Crystal  Space group  Method  Remark  Result  experiment
omega-tungsten diboride  -  rev-vdW-DF2  -  E_form -0.33 eV per atom  -
KInS2  C2/c, No. 15  PBE0  -  calculated E_gap 3.90 eV  -
dicobalt boride  I4/mcm, No. 140  rev-vdW-DF2  -  magnetic moment per atom 0.64 μ_B/atom  saturation moment per atom 0.5222 μB (single crystal, easy-axis spontaneous magnetization from Arrott-Belov plots)
c-indium oxide  -  r2SCAN0  -  ion-clamped dielectric constant 3.79  electronic permittivity 3.95
Lu5Sn3  P63/mcm, No. 193  HSE06+D3  -  E_form -0.86 eV per atom  -
marokite (CaMn2O4)  -  PBE  -  spin magnetic moment of Mn 3.02 μ_B  ordered moment 3.6 μB (orthorhombic, for Mn, 4.2 K)
TiAu2  I4/mmm, No. 139  r²SCAN  -  cohesive energy E_coh 4.33 eV per atom  -
zinc oxide  -  r2SCAN+D4  without LO-TO splitting  highest Γ-point phonon frequency 550 cm^-1  highest zone-centre phonon 552 cm⁻¹ (the silent B1 mode, at 10 K, by inelastic neutron scattering, on a single crystal)
K4Nb2S11  Pca21, No. 29  vdW-DF3-opt2  -  calculated direct gap E_g^dir 1.34 eV  -
HgCdSBr  Cmmm  AM05  -  cell volume per atom 27.6 Å³/atom  -
molybdenum borocarbide  Cmcm, No. 63  PBE+D3  -  E_form -0.31 eV per atom  -
pyrite-type RuS2  Pa-3  r2SCANh  -  E_form -0.78 eV per atom  formation enthalpy -206 kJ/mol